Fe₄ZrSc₂Ge₄ (Immm) by r²SCAN -> Ge 4s PDOS per atom integrated over occupied states 1.4, mean energy of the filled germanium 4s states measured from the Fermi level -9.40 eV, Ge 4p PDOS per atom integrated over occupied states 3.3, mean energy of the filled germanium 4p states measured from the Fermi level -3.40 eV
AgTiZr₂N (P4/mmm) by r²SCAN -> Ti quadrupolar coupling constant C_Q (absolute value) 54.5 MHz, highest NQR transition frequency for Ti 11.7 MHz, electric field gradient (EFG) V_zz at silver nuclei -2.61 ×10²¹ V/m², Ag quadrupolar asymmetry parameter η_Q 0.32, electric field gradient (EFG) V_zz at nitrogen nuclei -0.97 ×10²¹ V/m², N quadrupolar asymmetry parameter η_Q 0.08
PdGdKO₃ (C2/m) by r²SCAN -> C44 25.3 GPa, C55 31.3 GPa, C66 66.5 GPa, C15 19.4 GPa, C25 6.2 GPa, C35 3.0 GPa
BiIn₂La₅ (I4/mcm) by r²SCAN -> mean atomic volume 34 Å^3/atom
Ra₅GeBr₅ (C2/m) by r2SCAN+rVV10 -> nearest-neighbour Ra–Ge distance 3.29 Å, nearest-neighbour Ra–Br distance 3.38 Å
LaS₂Br₂ (C2/m) by r2SCAN+rVV10 shifted to the HSE06 gap -> calculated offset of the absorption onset above the band gap 0.04 eV, photon energy hν at the 10 per micron onset of direct absorption 3.31 eV, linear absorption coefficient (direct transitions, 589 nm) 0.00 per μm, photovoltaic efficiency limit of a 0.5 μm film from direct optical transitions 5.5 %
CoLiK₂Cl₆ (P3̄m1) by HSE -> calculated minimum direct energy gap 3.52 eV, calculated E_g (with SOC) 3.26 eV
Au2Al2Se3S (C2) by r²SCAN -> ΔE_f -0.6 eV atom⁻¹
Cr₆ErGe₆ (Amm2) by r²SCAN -> erbium 5d density of states at the Fermi energy per eV per erbium atom 0.34, chromium 3d density of states at the Fermi energy per eV per chromium atom 0.44, germanium 4s density of states at the Fermi energy per eV per germanium atom 0.021, germanium 4p density of states at the Fermi energy per eV per germanium atom 0.12
Co₂YSiB (I4mm) by r²SCAN -> unscreened Drude ħω_p 4.70 eV, minimum Drude plasma frequency over polarization directions 3.83 eV, energy of the lowest-lying plasmon 17.41 eV, plasmonic quality factor −ε_1/ε_2 at 633 nm 0.00, solar absorptivity of the opaque material 45 %, visible transmittance T_vis at a film thickness of 10 nm 32 %
Ta2BSb (P63/mmc) by r²SCAN -> electric field gradient (EFG) V_zz at tantalum nuclei 2.32 ×10²¹ V/m², Ta quadrupolar asymmetry parameter η_Q 0.00, Ta quadrupolar coupling constant C_Q (absolute value) 178 MHz, highest NQR transition frequency for Ta 38.1 MHz, electric field gradient (EFG) V_zz at boron nuclei 0.03 ×10²¹ V/m², electric field gradient (EFG) V_zz at antimony nuclei -10.9 ×10²¹ V/m²
Ba2YBi2 (Ibam) by r2SCAN+rVV10 -> net spin moment 0.0 μ_B/atom
VFeSbO₆ (P4₂nm) by r2SCAN+U shifted to the HSE06 gap -> refractive index at 589 nm (E ⊥ c) 2.33, refractive index along the c axis at 589 nm 2.43
GaIn₃Au₄Sr₂ (P4̄m2) by r²SCAN -> strontium 4d density of states at the Fermi energy per eV per strontium atom 0.51, gold 5d density of states at the Fermi energy per eV per gold atom 0.085, indium 5s density of states at the Fermi energy per eV per indium atom 0.057, indium 5p density of states at the Fermi energy per eV per indium atom 0.58, gallium 4s density of states at the Fermi energy per eV per gallium atom 0.061, gallium 4p density of states at the Fermi energy per eV per gallium atom 0.50
Sr3ScP3 (Pnma) by HSE -> calculated E_gap 1.9 eV
CuAu2InTe4 (I-42m) by r2SCAN+rVV10 -> imaginary part of the interband dielectric function at 0.5 eV 23, imaginary part of the interband dielectric function at 0.75 eV 16, imaginary part of the interband dielectric function at 1 eV 15, imaginary part of the interband dielectric function at 1.25 eV 7.5, imaginary part of the interband dielectric function at 1.5 eV 3.7, imaginary part of the interband dielectric function at 2 eV 3.2
MgThAsN (R3̄m) by r²SCAN -> electric field gradient (EFG) V_zz at thorium nuclei 3.44 ×10²¹ V/m², Th quadrupolar asymmetry parameter η_Q 0.00, Th quadrupolar coupling constant C_Q (absolute value) 259 MHz, highest NQR transition frequency for Th 77.6 MHz, electric field gradient (EFG) V_zz at magnesium nuclei 0.94 ×10²¹ V/m², Mg quadrupolar asymmetry parameter η_Q 0.00
MoW₁₄Nb (Cmmm) by r²SCAN -> Fermi-level DOS including spin-orbit effects 0.34 per eV per atom
Pt₅Ni₄W (P4/mmm) by r²SCAN -> net spin moment 0.0 μ_B/atom
trimagnesium diantimonide (R3̄c) by r2SCAN+rVV10 -> K_0 40 GPa; vs measured: Mg3Sb2 (trigonal CaAl2Si2-type, P-3m1): bulk modulus = 38 GPa (300 K, equation of state fit to powder XRD)
Bi₂InBa₇O₂ (I4/mmm) by r2SCAN+rVV10 -> nearest-neighbour Ba–O distance 2.67 Å, nearest-neighbour Ba–Bi distance 3.55 Å, nearest-neighbour Ba–In distance 3.78 Å
MnFeCoGe (F-43m) by r²SCAN -> lightness (L*) 78, CIE a* -3, CIELAB b* 4, metric chroma C*_ab 5
ZrAgAl2 (P4/mmm) by r²SCAN (remark: metallic, and in good metals electrons carry most of the heat) -> electronic thermal conductivity κ_e at 300 K estimated using the Wiedemann-Franz law 55 W/(m K), K/G 1.75, longitudinal speed of sound 5.78 km s⁻¹, transverse elastic wave velocity v_t 3.29 km s⁻¹, v_m 3.66 km s⁻¹, T_Debye 418 K, κ_L,min 1.0 W/(m K)
MgTeO4 (P21/c) by r²SCAN -> Te 5s PDOS per atom integrated over occupied states 0.7, Te 5s-band center vs. VBM (occupied states) -9.93 eV, Te 5p PDOS per atom integrated over occupied states 1.3, Te 5p-band center vs. VBM (occupied states) -5.90 eV, O 2p PDOS per atom integrated over occupied states 5.1, O 2p-band center vs. VBM (occupied states) -2.72 eV
ZnAuAg₂Ca₄ (R3̄m) by r²SCAN -> ΔE_f -0.4 eV atom⁻¹
P₂TeO₆F₂ (P3̄) by HSE -> calculated E_gap 5.1 eV
CuCr2PaO8 (I-4m2) by r2SCAN+U -> spacing between the uppermost valence band and the next one of like spin 0.03 eV
AuAg₅La₆ (Cmmm) by r²SCAN -> nearest-neighbour La–Ag distance 3.25 Å, nearest-neighbour La–Au distance 3.25 Å
Ba2InGa3 (Cm) by r²SCAN (remark: metallic, and in good metals electrons carry most of the heat) -> electronic thermal conductivity at 300 K from the Wiedemann–Franz law (PBEsol) 21 W/(m K), K/G 1.34, longitudinal speed of sound 3.50 km s⁻¹, transverse elastic wave velocity v_t 2.14 km s⁻¹, v_m 2.37 km s⁻¹, T_Debye 233 K, κ_L,min 0.47 W/(m K)
NaMg3Si4O11F (C2) by r²SCAN -> ΔE_f -3.1 eV atom⁻¹
Np₂PtRbS₄ (Cmcm) by r²SCAN -> mean energy of the filled neptunium 5f states measured from the Fermi level -0.88 eV, S 3p PDOS per atom integrated over occupied states 4.6, mean energy of the filled sulfur 3p states measured from the Fermi level -3.72 eV
VMoP (Pnma) by r²SCAN -> Drude plasma frequency 3.75 eV, Fermi velocity v_F (rms) 2.93 ×10⁵ m/s, ρλ 11.2 ×10⁻¹⁶ Ω m², minimum plasma frequency 3.18 eV, largest principal value of ω_p 4.48 eV, ρ × λ (best axis) 8.01 ×10⁻¹⁶ Ω m²